Calculated properties

crystal	space group	theory	result	measured
CuMnTiS4	Imma	DFT (r2SCAN)	depth of absorption at 30.4 nm by TDDFT 33.2 nm; depth of absorption at 58.4 nm by TDDFT 11.9 nm; reflectance at 30.4 nm by TDDFT 0.18 %; reflectance at 58.4 nm by TDDFT 15.6 %	-
rock-salt YTe	Fm-3m	DFT (r2SCAN)	net moment 0.00 μB per atom	-
(100)-oriented Hf3Zr2Si4 surface	P41212	DFT (r2SCAN)	work function 4.06 eV	-
K2Cu2ThS4	C2/m	r2SCAN+rVV10	calculated band gap 1.23 eV	optical gap 2.17 eV (at an unstated temperature, by optical spectroscopy)
Rb2PdO2	Immm	DFT (r2SCAN)	lattice thermal conductivity in its best direction at 300 K by the Boltzmann equation in r2SCAN 11.76 W/(m K)	-
Sr3W2O9	R-3c	hybrid DFT (HSE06)	calculated least direct gap 5.01 eV	-
Mn3Ru	P4/mmm	DFT (r2SCAN)	calculated band gap 0.00 eV	-
Ca2SnO4	Pbam	Boltzmann equation in the hybrid HSE06	share of the lattice thermal conductivity that is tunnelling between modes at 300 K by the Boltzmann equation in HSE06 3.73 %; ratio of the lattice thermal conductivity in HSE06 at 300 K in the best direction to that in the worst 1.99; lattice thermal conductivity in HSE06 at 300 K in the worst direction 8.00 W/(m K); mean width of the phonons, as a share of their frequency, in HSE06 at 300 K 1.6 %; mean lattice thermal conductivity at 300 K by the Boltzmann equation in HSE06 10.72 W/(m K)	-